Calculated properties

MS1 predicts that Y substituting for Mo in 2H-MoTe2 (P63/mmc) (1 in 8) (remark: doubtful: it includes the strain energy of another functional's geometry) has an energy of substitution of -0.1 eV.
HSE06 predicts that As substituting for S (next to 1 Cu and 3 Sc) in YSc4CuS8 (R3m) (1 in 16) has a calculated largest energy gap near the Fermi level of 1.339 eV and a calculated E<sub>gap</sub> (HOMO-LUMO) of 0.000 eV.
HSE06 gives substitutional Ti on the W site in hexagonal WO<sub>3</sub> (P6/mmm, hexagonal) (16.7% Ti) (remark: doubtful: the moment doesn't fit the electron count, so bands are partly filled on this k-mesh) a calculated largest energy gap near the Fermi level of 1.297 eV, a calculated E<sub>gap</sub> (HOMO-LUMO) of 0.000 eV, a total magnetic moment per cell of 1 Bohr magnetons and a maximum local spin moment of 0.161 Bohr magnetons. As measured, WO3 (hexagonal, P6/mmm) has a band gap of 2.74 eV (nanostructure, UV-vis diffuse reflectance).
LDA predicts that Sn<sub>2</sub>Au (001) (C2/c, monoclinic) (10.7 Å film) has a calculated E<sub>gap</sub> of 0.0 eV. In experiments on bulk Sn2Au (Pbca), the band gap is 0 eV (a metal, no gap).
r²SCAN+D3(BJ) predicts that substitutional Ba on the Y site in YKSiS<sub>4</sub> (P2<sub>1</sub>, monoclinic) (1 in 4) has a calculated largest energy gap near the Fermi level of 3.017 eV and a calculated E<sub>gap</sub> (HOMO-LUMO) of 0.000 eV.
PBEsol gives the neutral O self-interstitial in Ru<sub>2</sub>BiScO<sub>6</sub> (R3, rhombohedral) (30-atom cell, from the pure elements) a formation energy of -0.3 eV.
PBEsol predicts that ZrPd2Cu (Pmmn) has an electronic DOS in a window of about ±0.4 eV centered on the Fermi energy of 0.427 states/eV per atom.
r²SCAN gives KCsO (001) (C2/m, monoclinic) (20.3 Å film) an electron affinity (EA) of 0.8 eV.
HSE06+D3(BJ) gives NbZr<sub>3</sub>Te<sub>8</sub> (R-3m, rhombohedral) an electronic DOS in a window of about ±0.4 eV centered on the Fermi energy of 0.341 states/eV per atom.
HSE06 gives Zn2In3 (P63/mmc) an electronic DOS in a window of about ±0.4 eV centered on the Fermi energy of 0.329 states/eV per atom.
LDA gives a (10-11) film of Ti4Mo3 (about 11 Å thick ({433} on the underlying cubic axes), with Ta for the outermost Ti) an electronic DOS in a window of about ±0.2 eV centered on the Fermi energy of 1.509 states/eV per atom.
HSE06 gives the (100) surface of PdAg5 (Cmmm) (4.0 Å film) (remark: doubtful) an electronic DOS in a window of about ±0.2 eV centered on the Fermi energy of 0.282 states/eV per atom.
r²SCAN+SOC gives F substituting for B in AlB2-type MgB2 (P6/mmm) (1 in 48) an energy of substitution of -1.6 eV.
HISS gives GaPt<sub>3</sub>Fe (100) (C2/c, monoclinic) (8.7 Å film) a WF of 5.0 eV.
r²SCAN gives substitutional Mo on the Cr site in CrW<sub>4</sub>Ta<sub>3</sub> (P4/mmm, tetragonal) (1 in 4) an energy of substitution of -0.7 eV.
MACE-MPA-0 (machine-learned potential) gives Co<sub>5</sub>Rh<sub>4</sub> (I4/mmm, tetragonal) an E<sub>f</sub> of 0.1 eV atom⁻¹.
SevenNet-0 (machine-learned potential) gives PtNi<sub>5</sub>Fe (Imm2, orthorhombic) an E<sub>f</sub> of 0.0 eV atom⁻¹.
HSE06 predicts that Ga<sub>4</sub>Ca<sub>3</sub>Si<sub>2</sub> (C2/m, monoclinic) has an electronic DOS in a window of about ±0.2 eV centered on the Fermi energy of 0.229 states/eV per atom.
HSE12s gives the (100) surface of BaCa (P4/nmm) (14.0 Å film) (remark: doubtful: it includes the strain energy of another functional's geometry) an E<sub>surf</sub> of 0.4 J/m^2.
PBEsol predicts that substitutional Ni on the Zn site (next to 4 Ge and 8 Pt) in Zn<sub>2</sub>Pt<sub>4</sub>MgGe (P4/mmm, tetragonal) (25% Ni) has an electronic DOS in a window of about ±0.4 eV centered on the Fermi energy of 0.364 states/eV per atom, a spin polarisation of the electronic states near the Fermi level of -5.58 %, a total magnetic moment per cell of 0.234 Bohr magnetons and a maximum local spin moment of 0.169 Bohr magnetons.
TM gives SnPd<sub>2</sub>Pt<sub>2</sub> (C2/m, monoclinic) (remark: doubtful: it includes the strain energy of another functional's geometry) an E<sub>f</sub> of -0.4 eV atom⁻¹.
HISS+SOC gives Cu2InAlTe4 (I-4) a calculated E<sub>gap</sub> of 1.7 eV.
r²SCAN predicts that CuAu<sub>2</sub>Sc<sub>3</sub> (110) (P4/mmm, tetragonal) (11.7 Å film) has an average nearest-neighbor distance of 2.777 angstrom, a film thickness measured between the outermost atomic centers of 9.586 angstrom and a minimum nearest-neighbour distance of 2.635 angstrom.
r²SCAN+SOC gives substitutional Cu on the Pd site (12-fold site) in InPd<sub>5</sub>Ge (P4/mmm, tetragonal) (1 in 20) an electronic DOS in a window of about ±0.4 eV centered on the Fermi energy of 0.275 states/eV per atom.